Li₄NbO₄ [I4/m], at p = 4 GPa by GGA-PBEsol → a-axis lattice constant 7.516 Å, c lattice constant 3.207 Å, crystallographic density D_x 3.386 g/cc, avg. NN distance r_NN 1.886 Å, d_min(O–first shell) 1.881 Å, first-shell O bond distance (max.) 2.028 Å
YSc₄GaN₆ [P4mm], uniaxial [001] strain of +1% by GGA-PBEsol → a-axis lattice constant 3.181 Å, c lattice constant 13.81 Å, crystallographic density D_x 5.018 g/cc, avg. NN distance r_NN 2.158 Å, d_min(N–first shell) 2.024 Å, first-shell N bond distance (max.) 2.548 Å
K₂TlCrF₆ [Fm3̄m] by PBE+U → a-axis lattice constant 9.125 Å
boron nitride [P6₃/mmc], +2% isotropic strain within the (0001) plane by rVV10 → a-axis lattice constant 2.566 Å, crystallographic density D_x 2.154 g/cc, avg. NN distance r_NN 1.482 Å, d_min(N–first shell) 1.482 Å, first-shell N bond distance (max.) 1.482 Å, out-of-plane strain normal to (0001) 0.311 %; vs observed: unstrained BN (hexagonal (h-BN), P63/mmc): a = 2.5, c = 6.66 Å; unstrained BN (layered, graphite-like, P63/mmc): density = 2.25 g/cm³
CsGa7 [R-3m], +2% uniaxial strain along [0001] by r²SCAN → a-axis lattice constant 6.620 Å, c lattice constant 29.53 Å, crystallographic density D_x 5.521 g/cc, avg. NN distance r_NN 2.739 Å, d_min(Cs–first shell) 3.839 Å, first-shell Cs bond distance (max.) 4.376 Å; vs observed: unstrained CsGa7 (R-3m): a = 6.62, c = 29.045 Å (diffraction)
LiMgZnMn₃O₈ [R3m], -0.75% isotropic strain within the (0001) plane by GGA-PBEsol → a-axis lattice constant 5.674 Å, c lattice constant 14.57 Å, crystallographic density D_x 4.775 g/cc, avg. NN distance r_NN 1.910 Å, d_min(Mg–first shell) 2.025 Å, first-shell Mg bond distance (max.) 2.034 Å
Ti₃Hf₂C₂N₃ [I4/mmm], +0.8% isotropic strain within the (001) plane by GGA-PBE → a-axis lattice constant 3.180 Å, c lattice constant 21.82 Å, crystallographic density D_x 8.528 g/cc, avg. NN distance r_NN 2.123 Å, d_min(C–first shell) 2.153 Å, first-shell C bond distance (max.) 2.377 Å
PbSiCl₆ [C2], uniaxial [100] strain of +1.2% by PBE+D3(BJ) → a-axis lattice constant 6.765 Å, cell parameter along the b axis 11.90 Å, c lattice constant 6.094 Å, crystallographic density D_x 3.302 g/cc, avg. NN distance r_NN 2.312 Å, d_min(Cl–first shell) 2.213 Å
beta-trigermanium tetranitride by GGA-PBE → a-axis lattice constant 8.129 Å, c lattice constant 3.114 Å, crystallographic density D_x 5.104 g/cc, avg. NN distance r_NN 1.854 Å, d_min(Ge–first shell) 1.852 Å, first-shell Ge bond distance (max.) 1.864 Å; vs observed: a = 8.028, c = 3.077 Å (β); Ge3N4 (phase not stated): density = 5.25 g/cm³ (300 K)
NbW₂ [I4/mmm], -0.8% isotropic strain within the (001) plane by GGA-PBE → a-axis lattice constant 3.189 Å, c lattice constant 9.757 Å, crystallographic density D_x 15.41 g/cc, avg. NN distance r_NN 2.761 Å, d_min(W–first shell) 2.741 Å, first-shell W bond distance (max.) 2.801 Å
hexagonal WSi2 [P6222] by r²SCAN → a-axis lattice constant 4.581 Å, c lattice constant 6.613 Å, crystallographic density D_x 9.948 g/cc, avg. NN distance r_NN 2.564 Å, d_min(W–first shell) 2.577 Å, first-shell W bond distance (max.) 2.670 Å; vs observed: a = 4.614, c = 6.414 Å (CrSi2 type, hexagonal, 300 K), density = 10.12 g/cm³ (CrSi2 type (C40), X-ray density)
Mn₃FeNi₄ [P4/mmm] by GGA-PBEsol → a-axis lattice constant 2.698 Å, c lattice constant 12.74 Å, crystallographic density D_x 8.155 g/cc, avg. NN distance r_NN 2.482 Å, d_min(Ni–first shell) 2.472 Å, first-shell Ni bond distance (max.) 2.698 Å
Ge3Si [P-3m1], +1.6% uniaxial strain along [0001] by GGA-PBE → a-axis lattice constant 4.004 Å, c lattice constant 13.39 Å, crystallographic density D_x 4.396 g/cc, avg. NN distance r_NN 2.463 Å, d_min(Ge–first shell) 2.452 Å, first-shell Ge bond distance (max.) 2.522 Å
InAlO₃ [R32], uniaxial [11̄00] strain of -1.5% by GGA-PBEsol → a-axis lattice constant 5.142 Å, c lattice constant 13.66 Å, crystallographic density D_x 5.983 g/cc, avg. NN distance r_NN 1.962 Å, d_min(O–first shell) 1.907 Å, first-shell O bond distance (max.) 2.080 Å
PtPdSi₂ [Pmn2₁], +1.6% isotropic strain within the (100) plane by GGA-PBEsol → a-axis lattice constant 3.466 Å, cell parameter along the b axis 5.650 Å, c lattice constant 6.103 Å, crystallographic density D_x 9.938 g/cc, avg. NN distance r_NN 2.442 Å, d_min(Si–first shell) 2.435 Å
ordered W₀.₅Mo₀.₅N [Imm2], uniaxial [010] strain of -1.2% by GGA-PBE → a-axis lattice constant 2.883 Å, cell parameter along the b axis 5.689 Å, c lattice constant 15.00 Å, crystallographic density D_x 12.47 g/cc, avg. NN distance r_NN 2.174 Å, d_min(N–first shell) 2.160 Å